Compound  Space group  Case  Functional  Remark  Transverse speed of sound in a polycrystal [km/s]  Elastic Debye temperature [K]  measured
RbHg2AlTe4  I222  -  PBEsol  -  1.185  119.4  -
GeSc2S4  Cccm  -  PET-OMAD-S (machine-learned potential)  -  3.487  425.1  -
monoclinic ordered AgBSTe$_{0.5}$Se$_{0.5}$  C2, No. 5  -  PBEsol  -  2.176  278.4  -
hexagonal AlAgY  P$\bar{6}$m2, No. 187  -  PBEsol  -  2.735  328.9  -
hexagonal SnPdGd  P$\bar{6}$2m, No. 189  -  PBEsol  -  2.174  260.2  -
V2Pd  Cmmm  -  PET-OMAD-S (machine-learned potential)  -  2.273  321.6  -
Mn2Fe3GaS8  R-3m  -  PBEsol  -  2.773  368.8  -
orthorhombic GaFe$_{2}$AgTe$_{4}$  Aem2, No. 39  -  PET-OMat-S (machine-learned potential)  not the ground state  1.497  161.2  -
orthorhombic CoMoTi  Imm2, No. 44  -  PBEsol  -  2.782  390.7  -
orthorhombic PbHgBeSe$_{4}$  Aem2, No. 39  -  MACE-MPA-0 (machine-learned potential)  -  1.197  130.9  -
Sc2AsSb  Imma  -  MACE-MPA-0 (machine-learned potential)  -  2.959  342.9  -
rhombohedral Cr$_{3}$Cu$_{2}$SbS$_{8}$  R$\bar{3}$m, No. 166  -  PBEsol  -  3.063  394.4  -
trigonal BiRhBaO$_{6}$  P$\bar{3}$1m, No. 162  -  MACE-MPA-0 (machine-learned potential)  -  1.940  252.2  -
orthorhombic Pt$_{2}$Cr  Immm, No. 71  -  PBEsol  not the ground state; doubtful  2.926  405.3  -
monoclinic IrLaMgGe$_{2}$  C2, No. 5  -  MACE-MPA-0 (machine-learned potential)  -  2.376  289.0  -
ZrPdSi  P-62m  -  PBEsol  -  3.264  429.3  -
SrRuO3  P21/m  -  PBEsol  -  3.348  481.3  SrRuO3 (Pnma): transverse speed of sound 3.08 km/s (at 97% of the theoretical density, at room temperature, by ultrasonic pulse-echo, on a sintered polycrystal), Debye temperature 448 K (polycrystal, from elastic constants, speeds of sound)
monoclinic YSi$_{2}$  C2/m, No. 12  -  r2SCAN  -  3.846  469.1  -
orthorhombic Ni$_{2}$Co$_{3}$Mn$_{3}$  Immm, No. 71  -  PBEsol  -  2.988  450.0  -
triclinic Cu$_{2}$V$_{3}$Ta  P$\bar{1}$, No. 2  -  PET-OMAD-S (machine-learned potential)  -  2.317  328.5  -
monoclinic CaP$_{4}$  P2$_{1}$/c, No. 14  -  r2SCAN  -  3.330  388.1  -
hexagonal FeCrB$_{4}$  P6/mmm, No. 191  -  PBEsol  -  5.144  878.2  -
tetragonal VCa$_{2}$O$_{4}$  I4/mmm, No. 139  -  r2SCAN  -  4.742  689.7  -
monoclinic Cs$_{3}$PSeS$_{2}$  Cm, No. 8  ordered, space group Cm, 33% unlike pairs  PET-MAD-S 1.6 (machine-learned potential)  -  1.332  134.5  -
orthorhombic Mn$_{2}$CdO$_{4}$  Imma, No. 74  -  r2SCAN  -  2.954  434.3  -
cubic SeO$_{2}$  Fm$\bar{3}$m, No. 225  -  r2SCAN+D3(BJ)  -  3.269  498.1  -
orthorhombic ordered Al$_{2}$SiSe$_{0.5}$S$_{0.5}$  Aem2, No. 39  -  PET-OMAD-S (machine-learned potential)  -  3.421  402.9  -
tetragonal GaFeCr$_{2}$N  P4/mmm, No. 123  -  PBEsol  -  4.138  625.1  -
orthorhombic ZnLi$_{2}$GeS$_{4}$  Ama2, No. 40  -  SevenNet-l3i5+D3(BJ) (machine-learned potential)  -  2.465  306.7  -
orthorhombic CuNiCoZr  Pmmm, No. 47  -  PBEsol  -  3.116  442.6  -
tetragonal ZnMgSrSi$_{2}$  I$\bar{4}$, No. 82  -  PET-OMat-S (machine-learned potential)  -  3.151  375.9  -
Ni4Ag5  I4/mmm  -  PBEsol  -  2.216  308.3  -